First-principles data

With r2SCAN meta-GGA, we obtain for PbAl3Pd4 (space group R3, #146) a density ρ of 9.269 g/cm^3, a ⟨dNN⟩ of 2.564 Å, an a of 7.074 Å, a c of 8.852 Å and an average distance from the Pb site to its 13 nearest neighbors of 2.942 Å.
With DFT (PBEsol), we obtain for MnWB8 (space group P2/m, #10) (on the lattice of CrMnB8) an electronic density of states near the Fermi level (within about 0.2 eV) of 0.186 states/eV per atom, a near-EF spin polarization of 22.00 % and a largest local spin magnetic moment μ_spin of 0.536 μB.
With r2SCAN meta-GGA, we obtain for Cr2Nb3N5 (space group C2/m, #12) an electronic density of states near the Fermi level (within about 0.2 eV) of 0.379 states/eV per atom, a near-EF spin polarization of 13.65 % and a largest local spin magnetic moment μ_spin of 2.407 μB.
With DFT (PBEsol), we obtain for CoF2 (space group P42/mnm) a V/N of 11.3 Å^3/atom. Experimentally, it has a volume of 11.68 Å³/atom (diffraction).
With PET-OMat-S (machine-learned potential), we obtain for GeHf5N8 (space group I-4, #82) a bulk modulus B0 of 107 GPa.
With DFT (PBE), we obtain for NaLiClI (space group R3m) (at 2 GPa) a volume change of -7.749 %.
With DFT (PBEsol), we obtain for TiGeO4 (space group Cmmm) (-0.5% biaxial strain in the (010) plane) a calculated VBM–CBM gap of 1.23 eV.
Calculations on Pt3La3As4 (space group I-43d, #220) with r2SCAN meta-GGA yield an electronic density of states near the Fermi level (within about 0.4 eV) of 0.768 states/eV per atom.
With DFT (PBE), we obtain for CdZn4S5 (space group I-4m2) a bulk modulus B0 of 63 GPa.
With DFT (PBEsol), we obtain for Ga2InAs3 (space group I-4m2, #119) (+0.8% biaxial strain in the (001) plane) a strain component in the direction normal to (001) of -0.774 %.
Calculations on β′-ZnAg (-2.25% biaxial strain in the (001) plane, other dimensions held) with DFT (PBEsol) yield an electronic density of states near the Fermi level (within about 0.2 eV) of 0.235 states/eV per atom, a Fermi velocity averaged over the Fermi surface of 14.87 10⁵ m/s and a ⟨σ∥⟩ (tension positive) of -6.118 GPa.
Calculations on a 2D slab of GaS with r2SCAN meta-GGA yield an ionisation energy of 6.47 eV.
With PET-OMat-S (machine-learned potential), we obtain for OsMnCrZr (space group I-4m2, #119) a G_Hill of 53.53 GPa, an E_Hill of 145.6 GPa, an ω_max(Γ) of the simulation cell of 270.8 1/cm, a ν_VRH of 0.360, a vL (polycrystal) of 4.745 km/s and a speed of sound (shear waves, polycrystal) of 2.219 km/s.
Calculations on rock-salt NaH with DFT (PBE) yield a directionally averaged hole effective mass (harmonic mean) of 1.486 m0.
With HSE06@PBE, we obtain for AlB2P3 (space group P3m1, #156) (-1% uniaxial strain along [0001]) a calculated VBM–CBM gap of 1.06 eV.
With DFT (PBE), we obtain for Ni3Pt2Co3 (space group P4mm, #99) a magnetization M of 1.03 μB/atom.
With r2SCAN meta-GGA, we obtain for B2PN (space group P-4m2, #115) a calculated VBM–CBM gap of 0.70 eV.
Calculations on wurtzite GaP (+4.5% biaxial strain in the (11-20) plane) with vdW-DF2 yield a calculated VBM–CBM gap of 0.78 eV. When GaP (wurtzite, P63mc) is measured, the band gap is 2.13 eV (nanostructure, 4 K).
Calculations on AlGa2LuO6 (space group R3, #146) (R3 order with 23% unlike pairs) with DFT (PBE) yield a calculated VBM–CBM gap of 3.18 eV.
Calculations on Ga2BiLaO6 (space group R32, #155) with RPBE yield a V/N of 12.6 Å^3/atom.
With PBEsol+U, we obtain for InCuO2 (space group P3m1, #156) (-1.5% biaxial strain in the (0001) plane) an electronic density of states near the Fermi level (within about 0.2 eV) of 0.374 states/eV per atom and a Fermi velocity averaged over the Fermi surface of 1.904 10⁵ m/s.
Calculations on NbHfC2 (space group P4/mmm, #123) with DFT (PBE) (remark: doubtful: it includes the strain energy of another functional's geometry) yield a ΔHf of -0.80 eV per atom.
Calculations on CdZn2Al2O6 (space group R3m) with MACE-MPA-0+D3(BJ) (machine-learned potential) yield a G_Hill of 41.71 GPa, an E_Hill of 115.0 GPa, a stiffness matrix element C11 of 206.8 GPa, a stiffness matrix element C12 of 132.7 GPa, a stiffness matrix element C13 of 109.5 GPa and a stiffness matrix element C33 of 318.1 GPa.
Calculations on ordered In0.5Al0.5N (space group P3m1, #156) (+1% biaxial strain in the (0001) plane) with PBE+D3 yield a V/N of 13.2 Å^3/atom.